Simulation summary

[PBE] MnVO4 in Pmn21: cell length a = 2.865 Å, lattice constant b = 9.341 Å, length of lattice vector c = 4.769 Å, calculated density = 4.421 g/cm^3, ⟨d_NN⟩ = 1.895 Å, minimum distance from V to its nearest neighbors = 1.881 Å
[PBE] CoAg in P6₃/mmc, nonmagnetic calculation: cell length a = 2.702 Å, length of lattice vector c = 8.941 Å, calculated density = 9.795 g/cm^3, ⟨d_NN⟩ = 2.702 Å
[PBE] FeB-type titanium monosilicide in Pnma, uniaxially strained by -1.5% along [001]: cell length a = 6.562 Å, lattice constant b = 3.655 Å, length of lattice vector c = 4.932 Å, calculated density = 4.264 g/cm^3, ⟨d_NN⟩ = 2.472 Å, minimum distance from Si to its nearest neighbors = 2.401 Å; vs experimental value: TiSi (Pnma): a = 6.55, b = 3.64, c = 4.99 Å (published cell of synthetic TiSi, on the paper's own axes); unstrained TiSi (orthorhombic, Pnma): density 4.34 g/cm³ (printed as specific gravity)
[PBE] Al₄B₃P₇ in Cm, (001)-plane biaxial strain: -0.5%: cell length a = 15.84 Å, lattice constant b = 3.535 Å, length of lattice vector c = 8.867 Å, calculated density = 2.582 g/cm^3, ⟨d_NN⟩ = 2.111 Å, minimum distance from Al to its nearest neighbors = 2.289 Å
[PBE] wurtzite InAs in P63mc: cell length a = 4.357 Å, length of lattice vector c = 7.157 Å, calculated density = 5.356 g/cm^3, ⟨d_NN⟩ = 2.671 Å, minimum distance from In to its nearest neighbors = 2.671 Å, maximum distance from In to its first-shell neighbors = 2.680 Å; vs experimental value: a = 4.274 Å (wurtzite); InAs (cubic, F-43m): density 5.667 g/cm³ (300 K)
[PBEsol] antiperovskite Cr₃GaN in Pm3̄m: cell length a = 3.777 Å, calculated density = 7.385 g/cm^3, ⟨d_NN⟩ = 2.045 Å, minimum distance from N to its nearest neighbors = 1.889 Å, maximum distance from N to its first-shell neighbors = 1.889 Å; vs experimental value: a = 3.879 Å (cubic antiperovskite)
[PBE] As₂SeS₂, sheet: cell length a = 4.649 Å, lattice constant b = 12.33 Å, ⟨d_NN⟩ = 2.318 Å, z_max − z_min of the atomic positions = 2.965 Å
[r2SCAN] Nb5N6 in P63/mcm, +1% biaxial strain in the (11-20) plane: cell length a = 5.240 Å, length of lattice vector c = 10.51 Å, calculated density = 7.352 g/cm^3, ⟨d_NN⟩ = 2.151 Å, minimum distance from Nb to its nearest neighbors = 2.136 Å, maximum distance from Nb to its first-shell neighbors = 2.207 Å; vs experimental value: unstrained Nb5N6 (P63/mcm): a = 5.193, c = 10.38 Å (diffraction)